α-Ca by r2SCAN meta-GGA → cohesive energy 2.08 eV per atom; vs measured: cohesive energy 1.825 eV per atom (sublimation energy)
K2O2 (Cmce, No. 64) by vdW-DF-cx → formation energy -1.2 eV per atom; vs measured: formation enthalpy -496 kJ/mol (298 K)
rock-salt RbI by HSEsol → volume 49 Å³ per atom; vs measured: volume 49.47 Å³/atom (diffraction)
monoclinic CuF2 by rVV10 → lattice constant a 3.370 Å, lattice constant b 4.600 Å, lattice constant c 5.379 Å, cell angle β 120.48 degrees; vs measured: a = 3.294, b = 4.568, c = 5.358 Å (4.2 K, neutron powder diffraction, on the paper's own axes)
cubic GaP by revTPSS (remark: without LO-TO splitting) → highest zone-center phonon 348 cm⁻¹; vs measured: highest zone-centre phonon 364.2 cm⁻¹ (far-infrared ellipsometry)
KTaO3 (Pm-3m) by HSE06+D3 (remark: the highest of several) → LO phonon at Γ 835 cm⁻¹
L12 CrPt3 (Pm-3m, No. 221) by GGA-PBEsol → magnetic moment 0.7 μB per atom; vs measured: saturation moment per atom 0.545 μB (Cu3Au type, 0 K, ordered state)
rhombohedral perovskite CsGeBr3, on the r2SCAN+rVV10 structure by HISS → calculated band gap 1.8 eV
Heusler Ni2TiGa (Fm-3m) by r²SCAN+rVV10 → formation energy -0.6 eV per atom; vs measured: formation enthalpy -170 kJ/mol (give or take 0.023, by high-temperature direct reaction calorimetry)
alpha-CsCl, on the r2SCAN+rVV10 structure by TASK → calculated band gap 7.5 eV; vs measured: band gap 8.3 eV (CsCl type, mostly low-temperature values)
1T-GeI2, on the r2SCAN+rVV10 structure by an optimally tuned hybrid with spin-orbit coupling → calculated least direct gap 2.75 eV; vs measured: band gap 2.59 eV (optical measurement)
IrSb3 (Im-3) by OFR2 → longitudinal speed of sound 4.65 km/s, transverse speed of sound 2.68 km/s, Debye temperature 303 K; vs measured: longitudinal speed of sound 4675 m/s (skutterudite, 298 K, ultrasonic), transverse speed of sound 2717 m/s, or 2.717 km/s (skutterudite, 298 K, ultrasonic), Debye temperature 303 K (skutterudite)